First-principles data

BiHf<sub>2</sub>LiO<sub>6</sub> [P4/mmm] was studied in r²SCAN, where its calculated band gap equals 2.4 eV.
Within SevenNet-0 (machine-learned potential), CaNi2As2 [I4/mmm] is found to have an enthalpy of formation of -0.7 eV atom⁻¹.
Within r²SCAN, Co<sub>4</sub>HfSi<sub>4</sub>Zr [Cmmm] (+6.75% shear, axes [001] and [100]) is found to have a calculated band gap of 0.0 eV.
Within HSE06, TlSe-type thallium indium telluride [I4/mcm] (lattice parameters set to TlInSe<sub>2</sub> values) is found to have a calculated minimum direct band gap of 0.543 eV.
Within r²SCAN+rVV10, Mo [Fm-3m] is found to have an electronic density of states near the Fermi level (within about 0.2 eV) of 1.226 states/eV per atom and an average Fermi velocity of 5.508 10⁵ m/s.
N<sub>6</sub>Sc<sub>5</sub>Y [P2/m] was studied in TPSS, where its calculated band gap equals 0.0 eV.
Ba2FeTaO6 [P4/mmm] (spins alternating (110) planes) was studied in GGA-PBE, where its magnetic moment per atom equals 0.0 μB/atom.
Within Vashishta (force field), 19H-carborundum (-1.2% equibiaxial strain in (0001)) is found to have a strain energy of 4.354 meV per atom and a half-trace of the in-plane stress tensor (compression negative) of -5.779 GPa.
potassium metaantimonate [R-3] was studied in r²SCAN+rVV10 (remark: doubtful), where its harmonic mean of the directional hole effective masses equals 4.068 m0.
NbIr6Ge6 [P6/mmm] was studied in MACE-MPA-0 (machine-learned potential), where its single-crystal elastic constant C44 equals 24.09 GPa.
Cd4PTe2Br [Pmm2] (+1.6% uniaxial strain along [100]) was studied in PW91, where its harmonic mean of the directional hole effective masses equals 0.352 m0, its strain energy equals 1.040 meV per atom and its uniaxial stress (tension positive) equals 0.629 GPa.
Within PET-OMat-S (machine-learned potential), Al<sub>2</sub>NiRu [Cmmm] (P4/mmm ordering, 67% unlike pairs) is found to have an energy relative to the ordered Cmmm structure of -10.33 meV per atom.
Within GW (G0W0 from PBE), Mo2S3Te [P3m1] (+1.5% uniaxial strain along [0001]) is found to have a calculated band gap of 0.9 eV.
Within GGA-PBEsol, novgorodovaite (CaCH<sub>2</sub>O<sub>3</sub>Cl) (+1% equibiaxial strain in (001)) is found to have a mean atomic volume of 12 Å^3/atom. In experiments on unstrained CaCH2O3Cl (C2/m), the volume is 11.88 Å³/atom (diffraction).
TiSiO4 [C2] (+0.5% biaxial strain in the (001) plane) was studied in GGA-PBE, where its first-shell Ti bond distance (max.) equals 1.817 Å and its ε<sub>⊥</sub> (normal to the (001) plane) equals -0.530 %.
Within rSCAN, CdP2 [I4122] (remark: doubtful: it includes the strain energy of another functional's geometry) is found to have an enthalpy of formation of -0.2 eV atom⁻¹.
rocksalt silver(I) bromide [Fm-3m] was studied in optB88-vdW, where its harmonic mean of the directional hole effective masses equals 0.586 m0, its Hill shear modulus equals 7.59 GPa, its Hill-averaged Young's modulus equals 21.48 GPa, its single-crystal elastic constant C11 equals 68.74 GPa and its single-crystal elastic constant C12 equals 28.19 GPa. In experiments on it, the hole mass is 0.79 m_e (single crystal, polaron mass; one of two values from band anisotropy, cyclotron resonance), the shear modulus is 8.8 GPa, the Young's modulus is 24.7 GPa, the C11 is 56.3 GPa (bromyrite, single crystal, 299 K) and the C12 is 33 GPa (single crystal, 293 K, ultrasonic).
Within r²SCAN, a sheet of Mn2AsPS6 (+1.5% biaxial strain in its plane) (remark: doubtful) is found to have an IP of 5.7 eV.
Within revPBE, sodium niobium oxide [R3m] is found to have a mean atomic volume of 13 Å^3/atom. In the lab, NaNbO3 (Pbcm) shows a volume of 11.89 Å³/atom (diffraction).
Within r²SCAN, K2PO3F [Pnma] (+1.2% uniaxial strain along [100]) is found to have a first-shell P bond distance (max.) of 1.651 Å and a mean lateral strain ε<sub>lat</sub> of -0.264 %.
Within GGA-PBEsol, In<sub>2</sub>N<sub>5</sub>Sc<sub>3</sub> [R-3m] (lattice parameters set to Y<sub>2</sub>Sc<sub>3</sub>N<sub>5</sub> values) is found to have an average nearest-neighbor distance ⟨d<sub>NN</sub>⟩ of 2.304 Å and an average distance from the In site to its 6 nearest neighbors of 2.351 Å.
Within GGA-PBEsol, CdS<sub>2</sub>Sn [Pmm2] (lattice parameters set to PbSnS<sub>2</sub> values) is found to have an average nearest-neighbor distance ⟨d<sub>NN</sub>⟩ of 2.705 Å and an average distance from the Cd site to its 6 nearest neighbors of 2.940 Å.
Within GGA-PBEsol, KAlTe2 [I4/mcm] (+2% biaxial strain in the (001) plane) is found to have a static ε<sub>r</sub> of 10.
Within PBE+U, Mn<sub>9</sub>O<sub>16</sub>Zn<sub>3</sub> [C2] is found to have an a-axis lattice constant of 8.269 Å, a b-axis length of 8.196 Å, a c-axis lattice parameter of 9.445 Å and a β (conventional cell) of 90.10 deg.
ThCr2Si2-type Co<sub>2</sub>LaP<sub>2</sub> was studied in LDA, where its magnetic moment per atom equals 0.1 μB/atom. As measured, it has a saturation moment per atom of 0.156 μB (tetragonal, magnetic measurement).
monoclinic indium(II) selenide [C2/m] (+2.25% equibiaxial strain in (010)) was studied in PBE+D3 (remark: doubtful: it relaxed to a cell whose proportions differ from the given one's by over 8%), where its mean atomic volume equals 29 Å^3/atom.
Within HSE06@PBE, BaSrHf2O6 [P4/mmm] (-0.75% biaxial strain in the (001) plane) is found to have a calculated minimum direct band gap of 5.695 eV.
Within LDA, NbTe<sub>4</sub>W [P-6m2] (-2% strain applied along the [1-100] axis) is found to have an electronic density of states near the Fermi level (within about 0.2 eV) of 0.605 states/eV per atom.
Within LDA, anatase titania (-1.2% strain applied along the [001] axis) is found to have a calculated minimum direct band gap of 2.369 eV. Experiment gives unstrained TiO2 (anatase, I41/amd) a smallest direct gap of 3.5 eV.
LiSnSb [Cmc21] was studied in GGA-PBEsol, where its mean atomic volume equals 24 Å^3/atom.
aluminum trichloride [C2/m] was studied in PBE+D3, where its mean atomic volume equals 23 Å^3/atom. Experimentally, it has a volume of 22.09 Å³/atom (diffraction).
AsGaInP [P-4m2] (-0.75% equibiaxial strain in (001)) was studied in LDA, where its harmonic mean of the directional hole effective masses equals 0.070 m0, its strain energy equals 0.886 meV per atom and its half-trace of the in-plane stress tensor (compression negative) equals -0.815 GPa.